crystal; symmetry; system; observed; method; remark; result
AlVAs2I2; Amm2; -3% uniaxial strain along [100]; -; PBE+D3(BJ); -; magnetic moment 0.00 μB per atom
FeSi-type CoSi; -; -; highest zone-centre phonon = 423.4 cm⁻¹ (B20 cubic, single crystal, 40 K, inelastic neutron scattering); GFN1-xTB (tight binding); without LO-TO splitting; maximum zone-center phonon frequency (no LO-TO splitting) 411 cm^-1
W4N3; I4/mmm; -; -; DFT-PBEsol; -; mean density of states in a window of roughly ±0.2 eV centred on EF 0.683 states/eV per atom
L12 AgPt3; No. 221; -; volume = 14.83 Å³/atom (diffraction); DFT-PBE; -; atomic volume 16.0 Å³/atom
MgMn6Ga6; No. 191; -; -; MACE-MPA-0 (machine-learned potential); -; wavenumber of the lowest-lying optical phonon at the Brillouin zone centre (negative if imaginary) 58.23 cm^-1
YSc4InN6; No. 8; -; -; DFT-PBE; -; reciprocal of the direction-averaged inverse hole effective mass 0.631 m0
AlNbTe2; No. 164; -; -; MACE-MPA-0 (machine-learned potential); -; formation energy from the elements -0.12 eV per atom
LaScTa2O8; No. 8; +0.75% uniaxial deformation along [001]; -; DFT-PBEsol; -; "lattice parameter along the a axis 14.93 Å; lattice constant b 3.889 Å; unit-cell parameter c 5.528 Å; theoretical density 6.988 g/cm3; mean NN distance 1.981 Å; shortest bond length from Ta to its first coordination sphere 1.836 Å"
WC-type VC; -; +1% isotropic strain within the (0001) plane; unstrained VC (Fm-3m): volume = 9.14 Å³/atom (diffraction); MACE-MPA-0 (machine-learned potential); -; atomic volume 9.6 Å³/atom
B4 MgO; -; [1-100], [0001] shear strain component = +1.8%; "unstrained MgO (periclase, Fm-3m): refractive index = 1.73 (single crystal, visible); unstrained MgO (rocksalt, Fm-3m): electronic permittivity = 2.95 (single crystal, 295 K, infrared reflectance)"; DFT-PBE; -; "wavenumber of the lowest-lying optical phonon at the Brillouin zone centre (negative if imaginary) 186.8 cm^-1; orientationally averaged electronic relative permittivity εr,∞ 2.983; orientationally averaged refractive index in the long-wavelength limit 1.727"
Sr3P4; Fdd2; -; a = 14.3, b = 17.372, c = 5.839 Å (diffraction, on the paper's own axes); DFT-PBEsol; -; "theoretical density 3.649 g/cm3; mean NN distance 2.572 Å; lattice parameter along the a axis 14.14 Å; lattice constant b 17.20 Å; unit-cell parameter c 5.790 Å; average P-site bond length (first coordination sphere) 2.252 Å"
Ga3Al2As2Sb3; No. 8; -; -; DFT-PBEsol; -; formation energy from the elements -0.20 eV per atom
AuCuBr2; No. 115; -; -; HSE03; -; calculated band gap 1.20 eV
Cs2ZrBr3I3; No. 160; (0001) plane strained biaxially by +3%, remaining dimensions unchanged; -; HSE06@PBE; -; calculated Eg^dir 3.425 eV
Ti3Pt3Ge2Si; No. 20; -; -; DFT-r2SCAN; doubtful: it includes the strain energy of another functional's geometry; formation energy from the elements -1.01 eV per atom
Sb3O7F; No. 65; +2% isotropic strain within the (010) plane; -; PET-OMat-S (machine-learned potential); -; atomic volume 12.9 Å³/atom